DFT results

r2SCAN gives Ca₃Ir₄Sn₄ in I4̄3m a mean atomic volume of 23 Å3/atom.

LDA predicts that the (001) surface plane of Pb₃Sn₂SeTe₄ in I4/mmm (15.8 Å thick film) has a specific surface energy of 0.3 J/m2.

PBEsol predicts that aluminum-site cadmium (4-fold site) in CaAl₂SiO₆ in Cc (1 in every 8 substituted) has a net spin magnetisation per cell of 1 μB and a largest on-site spin moment of 0.322 μB.

r2SCAN+SOC gives the (112̄0) surface plane of HfTe in P6̄m2 (9.2 Å thick film) a theoretical E_gap of 0.0 eV.

HSE06 predicts that Ag₄CdGe₂S₇ in Cc has a cell length a of 17.62 angstrom, a b lattice parameter of 6.899 angstrom, a cell length c of 10.62 angstrom and a β (conventional cell) of 93.61 °. When it is measured, a = 17.436, b = 6.833, c = 10.535 Å (on the paper's own axes).

HSE06 predicts that the (101) surface plane of CoCuSn₄ in P4/mmm (7.2 Å thick film) has a theoretical E_gap of 0.0 eV.

HSE06 gives Hg₆Zn₃TeS₅Se₃ in P1 (pair arrangement: intermediate) a theoretical maximum bandgap in the neighbourhood of the Fermi energy of 0.671 eV and a theoretical occupied-unoccupied gap of 0.671 eV.

LDA predicts that NaLiZnTe₂ in P3m1 has a hole effective mass (harmonic mean over directions) of 0.326 m₀.

PBEsol predicts that LaIrSbO₆ in P312 has a polycrystalline transverse sound velocity of 2.617 km/s and a Debye characteristic temperature from elastic data of 364.6 K.

HSEsol gives gallium-site tin (10-fold site) in Sr₂Ga₃ in Fdd2 (1 in every 18 substituted) a density of electronic states g(E) within roughly 0.4 eV on either side of the Fermi level of 0.380 states/eV per atom.

LDA predicts that N substituting for Ge in GeSi11 in R3 (1 in 4) (remark: doubtful) has a net spin magnetisation per cell of 0.000 μB and a largest on-site spin moment of 0.000 μB.

r2SCAN gives BaSb in P6̄2m a cell length a of 9.334 angstrom and a cell length c of 6.949 angstrom.

r2SCAN predicts that a (010)-oriented slab of RuCuO₄ (~9 Å thick ({100} of the parent tetragonal lattice), outermost O replaced by N) has a density of electronic states g(E) within roughly 0.2 eV on either side of the Fermi level of 0.322 states/eV per atom.

HISS predicts that the (010) surface plane of LiSnBr₃ in P2₁/m (4.3 Å thick film) has a theoretical Eg^dir of 4.577 eV.

r2SCAN predicts that a neutral gallium-on-silver antisite (site 2 of 4) in Sr₂Ag₅Ga₃ in P4̄m2 (30 atoms/cell) has a density of electronic states g(E) within roughly 0.4 eV on either side of the Fermi level of 0.371 states/eV per atom.

LAK predicts that mercury-site gold in CdHgS₂ in R3̄m (1 in every 7 substituted) (remark: doubtful) has a net spin magnetisation per cell of 0.333 μB and a largest on-site spin moment of 0.044 μB.

r2SCAN+D3(BJ) predicts that the neutral hydrogen interstitial in LaRhZn₁₁ in P1̄ (26 atoms/cell) has a density of electronic states g(E) within roughly 0.4 eV on either side of the Fermi level of 0.312 states/eV per atom.

SevenNet-l3i5 (machine-learned potential) gives RuCo₆ in R3̄ a Voigt–Reuss–Hill shear modulus of 84.74 GPa, a VRH-averaged elastic modulus E of 223.8 GPa, a c11 of 381.8 GPa, a c12 of 150.3 GPa, a c13 of 100.5 GPa and a c33 of 402.8 GPa.

r2SCAN predicts that Mg₂SbAs₃ in Cmc2₁ has a median optical transition energy of 3.546 eV.

SevenNet-0 (machine-learned potential) predicts that a neutral vacant aluminum site (site 1 of 5) in Al₅As₂Sb₃ in R3m (40-atom cell, chemical potentials of the pure elements) has a defect formation enthalpy ΔHf of 0.9 eV.

PET-MAD-S 1.6 (machine-learned potential) predicts that RbHg₂InTe₄ in I222 has a ΔHf of -0.6 eV atom⁻¹.

LDA gives ruthenium-site selenium in ruthenium dioxide in Pa3̄ (dopant: Se, 25%) a density of electronic states g(E) within roughly 0.4 eV on either side of the Fermi level of 0.607 states/eV per atom.

PET-OMat-S (machine-learned potential) gives HfZrS2Te2 in Cm (remark: doubtful: it includes the strain energy of another functional's geometry) a ΔHf of -1.2 eV atom⁻¹.

DD-r2SCANH predicts that ThTa₂O₇ in P1̄ has a theoretical maximum bandgap in the neighbourhood of the Fermi energy of 4.928 eV and a theoretical occupied-unoccupied gap of 4.928 eV.

PBEsol predicts that the (110) surface plane of L21 TaNi₂Al (6.3 Å thick film) has a theoretical E_gap of 0.0 eV. Experimentally, bulk TaNi2Al (Heusler, Fm-3m) has a band gap of 0 eV (a metal, no gap).

r2SCAN predicts that a neutral rhodium-on-indium antisite in RhPd₂In₄ in I4/mmm (28 atoms/cell) has an average displacement of first-nearest-neighbor atoms away from the defect site of 0.120 angstrom and a maximum atomic displacement in the host lattice of 0.284 angstrom.

vdW-DF3-opt1 gives the (101̄0) surface plane of ZrRh₃Ge₂ in P6₃/mmc (11.0 Å thick film) a work function φ of 4.8 eV.

PBEsol predicts that silicon-site phosphorus (next to 1 C) in GeSi₆C in Amm2 (1 in every 24 substituted) has a substitution energy of 0.2 eV.

optB88-vdW gives magnesium-site iridium in B1 magnesium selenide (1 in every 16 substituted) (remark: doubtful: it includes the strain energy of another functional's geometry) a substitution energy of 4.9 eV.

r2SCAN gives a neutral vacant palladium site in MgPd₃In₃ in R3̄m (28 atoms/cell) a density of electronic states g(E) within roughly 0.4 eV on either side of the Fermi level of 0.372 states/eV per atom.

r2SCAN gives the (112̄0) surface plane of InCrO₂ in R3̄m (7.5 Å thick film) a specific surface energy of 1.7 J/m2.

PBEsol predicts that a neutral vacant gold site in ZrAuCu₄ in F4̄3m (24-atom cell, chemical potentials of the pure elements) has a defect formation enthalpy ΔHf of 2.9 eV.